DFT results

r2SCAN run on orthorhombic Mn2Fe2PdPt5Ni6 [#42] finished: a = 7.362 Å, unit cell dimension b = 7.549 Å, lattice parameter c = 15.04 Å, D_calc = 13.16 g/cm³, average nearest-neighbor distance = 2.570 Å
r2SCAN run on monoclinic SnPt3Te8 [#10] finished: a = 7.045 Å, unit cell dimension b = 4.068 Å, lattice parameter c = 11.69 Å, D_calc = 8.549 g/cm³, average nearest-neighbor distance = 2.732 Å, angle β between the conventional lattice vectors a and c = 90.76 °
HSE06+D3 run on C6I6 [P21/c], -2.25% biaxial strain in the (001) plane finished: a = 8.723 Å, unit cell dimension b = 4.397 Å, lattice parameter c = 18.13 Å, D_calc = 4.418 g/cm³, average nearest-neighbor distance = 1.745 Å, minimum distance from I to its nearest neighbors = 2.087 Å; vs lab value: C6I6 (P21/c): a = 8.87, b = 4.29 Å (on the paper's own axes)
PBEsol run on monoclinic ordered Rb0.25Li0.75GaH [#6] finished: a = 6.978 Å, unit cell dimension b = 4.324 Å, lattice parameter c = 7.309 Å, D_calc = 2.976 g/cm³, average nearest-neighbor distance = 1.891 Å, angle β between the conventional lattice vectors a and c = 100.1 °
HSE06+D3 run on C8H4N2S2 [P21/c], at 3 GPa finished: a = 3.629 Å, unit cell dimension b = 15.84 Å, lattice parameter c = 6.621 Å, D_calc = 1.949 g/cm³, average nearest-neighbor distance = 1.260 Å, minimum distance from H to its nearest neighbors = 1.079 Å
r2SCAN run on Ir2Rh3Ag [P3m1], -1.5% uniaxial strain along [0001] finished: a = 2.744 Å, lattice parameter c = 13.28 Å, D_calc = 15.36 g/cm³, average nearest-neighbor distance = 2.663 Å, minimum distance from Rh to its nearest neighbors = 2.641 Å, longest Rh–neighbour distance in the first coordination sphere = 2.841 Å
r2SCAN run on tetragonal NbW2Re4 [#107] finished: a = 3.141 Å, lattice parameter c = 22.09 Å, D_calc = 18.37 g/cm³, average nearest-neighbor distance = 2.699 Å
PBEsol run on tetragonal Fe3Pt2Ni5 [#123] finished: a = 2.578 Å, lattice parameter c = 17.65 Å, D_calc = 12.04 g/cm³, average nearest-neighbor distance = 2.495 Å
r2SCAN run on cubic W3Pt [#223] finished: a = 5.014 Å, D_calc = 19.67 g/cm³, average nearest-neighbor distance = 2.581 Å, minimum distance from Pt to its nearest neighbors = 2.803 Å, longest Pt–neighbour distance in the first coordination sphere = 2.803 Å
r2SCAN+D3(BJ) run on hexagonal ordered TiSe1.5Te0.5 [#187], -1.2% uniaxial strain along [0001] finished: a = 3.546 Å, lattice parameter c = 25.46 Å, D_calc = 5.513 g/cm³, average nearest-neighbor distance = 2.622 Å, minimum distance from Te to its nearest neighbors = 2.740 Å, longest Te–neighbour distance in the first coordination sphere = 2.740 Å
r2SCAN+D3(BJ) run on monoclinic InGa5Te3Se3 [#8] finished: a = 17.15 Å, unit cell dimension b = 3.968 Å, lattice parameter c = 10.42 Å, D_calc = 5.239 g/cm³, average nearest-neighbor distance = 2.512 Å, angle β between the conventional lattice vectors a and c = 104.3 °
r2SCAN run on orthorhombic TaSi3C4 [#38], at 6 GPa finished: a = 3.121 Å, unit cell dimension b = 6.355 Å, lattice parameter c = 8.938 Å, D_calc = 5.869 g/cm³, average nearest-neighbor distance = 1.903 Å, minimum distance from Si to its nearest neighbors = 1.874 Å
r2SCAN run on tetragonal MnFe3Co [#107] finished: a = 2.821 Å
r2SCAN run on orthorhombic La2Y2PtCu3 [#25], Pmm2 order with 50% unlike pairs finished: a = 3.954 Å, unit cell dimension b = 4.500 Å, lattice parameter c = 10.55 Å, D_calc = 7.445 g/cm³, average nearest-neighbor distance = 2.844 Å
PBEsol run on orthorhombic Mn3AlB4 [#47] finished: a = 2.796 Å, unit cell dimension b = 2.917 Å, lattice parameter c = 8.103 Å, D_calc = 5.905 g/cm³, average nearest-neighbor distance = 1.952 Å, minimum distance from B to its nearest neighbors = 1.727 Å
rev-vdW-DF2 run on EuOBr [P4/nmm], +1.6% uniaxial strain along [001] finished: a = 3.925 Å, lattice parameter c = 7.969 Å, D_calc = 6.705 g/cm³, average nearest-neighbor distance = 2.595 Å, minimum distance from Eu to its nearest neighbors = 2.299 Å, longest Eu–neighbour distance in the first coordination sphere = 2.299 Å; vs lab value: unstrained EuOBr (P4/nmm): density = 6.67 g/cm³; unstrained EuOBr (PbFCl type, P4/nmm): a = 3.908 Å
PBEsol run on FeNiCu2 [P4mm] finished: a = 2.493 Å, lattice parameter c = 7.111 Å, D_calc = 9.077 g/cm³, average nearest-neighbor distance = 2.471 Å
r2SCAN run on orthorhombic TiNi5 [#65], -0.75% biaxial strain in the (001) plane finished: a = 3.503 Å, unit cell dimension b = 10.49 Å, lattice parameter c = 3.595 Å, D_calc = 8.584 g/cm³, average nearest-neighbor distance = 2.459 Å, minimum distance from Ti to its nearest neighbors = 2.478 Å
HSE06 run on Si4Ge3Sn [Amm2], at 4 GPa finished: a = 3.936 Å, unit cell dimension b = 7.903 Å, lattice parameter c = 11.17 Å, D_calc = 4.292 g/cm³, average nearest-neighbor distance = 2.390 Å, minimum distance from Sn to its nearest neighbors = 2.500 Å
r2SCAN+rVV10 run on monoclinic Hf2TiSe6 [#12] finished: a = 16.47 Å, unit cell dimension b = 3.694 Å, lattice parameter c = 7.653 Å, D_calc = 6.520 g/cm³, average nearest-neighbor distance = 2.609 Å, angle β between the conventional lattice vectors a and c = 105.9 °
r2SCAN+D3(BJ) run on NbPtS2Se2 [Pm], at 4 GPa finished: a = 5.535 Å, unit cell dimension b = 3.475 Å, lattice parameter c = 5.866 Å, D_calc = 7.507 g/cm³, average nearest-neighbor distance = 2.450 Å, minimum distance from Pt to its nearest neighbors = 2.383 Å
r2SCAN run on tetragonal BaCaPb [#129] finished: a = 5.313 Å, lattice parameter c = 8.453 Å, D_calc = 5.353 g/cm³, average nearest-neighbor distance = 3.360 Å
PBEsol run on tetragonal K2MnCl4Br2 [#139] finished: a = 6.914 Å, lattice parameter c = 9.811 Å, D_calc = 3.079 g/cm³, average nearest-neighbor distance = 2.560 Å, minimum distance from Br to its nearest neighbors = 2.435 Å, longest Br–neighbour distance in the first coordination sphere = 2.435 Å
PBEsol run on tetragonal Co4Pt5 [#139] finished: a = 8.040 Å, lattice parameter c = 3.673 Å, D_calc = 16.94 g/cm³, average nearest-neighbor distance = 2.585 Å
r2SCAN run on monoclinic Fe2Hf3Si4 [#12] finished: a = 9.723 Å, unit cell dimension b = 3.902 Å, lattice parameter c = 7.445 Å, D_calc = 9.425 g/cm³, average nearest-neighbor distance = 2.394 Å, angle β between the conventional lattice vectors a and c = 108.7 °
r2SCAN run on hexagonal MgZrTe2 [#194] finished: a = 4.065 Å, lattice parameter c = 14.16 Å, D_calc = 6.077 g/cm³, average nearest-neighbor distance = 2.928 Å
r2SCAN run on orthorhombic Co5Ag3 [#25] finished: a = 2.636 Å, unit cell dimension b = 8.539 Å, lattice parameter c = 4.822 Å, D_calc = 9.457 g/cm³, average nearest-neighbor distance = 2.525 Å
PBEsol run on hexagonal CuCNS [#186] finished: a = 3.762 Å, lattice parameter c = 10.86 Å, D_calc = 3.033 g/cm³, average nearest-neighbor distance = 1.468 Å, minimum distance from N to its nearest neighbors = 1.175 Å, longest N–neighbour distance in the first coordination sphere = 1.175 Å; vs lab value: a = 3.856, c = 10.97 Å (β, 2H, single crystal, X-ray diffraction); CuCNS (phase not stated): density = 2.85 g/cm³ (described as amorphous powder)
PBEsol run on monteponite (CdO) finished: a = 4.703 Å, D_calc = 8.201 g/cm³, average nearest-neighbor distance = 2.351 Å; vs lab value: a = 4.689 Å (cubic, 300 K), density = 8.15 g/cm³ (rock-salt)
PBEsol run on tetragonal TmMn2Ge2 [#139], -1.5% biaxial strain in the (110) plane finished: a = 3.868 Å, lattice parameter c = 10.53 Å, D_calc = 8.946 g/cm³, average nearest-neighbor distance = 2.496 Å, minimum distance from Mn to its nearest neighbors = 2.375 Å, longest Mn–neighbour distance in the first coordination sphere = 2.375 Å; vs lab value: unstrained TmMn2Ge2 (I4/mmm): a = 3.954, c = 10.823 Å (polycrystal, 300 K, powder X-ray diffraction)
r2SCAN run on trigonal PbCdSeTe [#156] finished: a = 4.395 Å, lattice parameter c = 8.744 Å, D_calc = 5.974 g/cm³, average nearest-neighbor distance = 2.825 Å
r2SCAN run on hexagonal LaGa2 [#191], -1% uniaxial strain along [1-100] finished: a = 4.264 Å, lattice parameter c = 4.504 Å, D_calc = 6.478 g/cm³, average nearest-neighbor distance = 2.750 Å, minimum distance from Ga to its nearest neighbors = 2.461 Å, longest Ga–neighbour distance in the first coordination sphere = 2.473 Å; vs lab value: unstrained LaGa2 (C32, P6/mmm): a = 4.33, c = 4.4 Å